DFT results

Calculations on BaAgAl (P4/nmm) with DFT-PBEsol yield an electronic DOS in a window of about ±0.2 eV centered on the Fermi energy of 0.918 states/eV per atom, an orientationally averaged unscreened plasma frequency of 3.594 eV, an ωp (basal plane) of 4.156 eV, an unscreened plasma frequency along c of 2.050 eV, a product of resistivity and electron mean free path, averaged over directions of 15.24 10⁻¹⁶ Ω m² and a basal-plane ρλ of 11.67 10⁻¹⁶ Ω m². When AgGaSe2 (I-42d) at ambient pressure is measured, the highest zone-centre phonon is 254.8 cm⁻¹ (Raman scattering). With DFT-HSE06, we obtain for chalcopyrite AgGaSe2 (under 6 GPa) (remark: without LO-TO splitting) a highest-frequency Γ mode without LO–TO splitting of 279 cm^-1.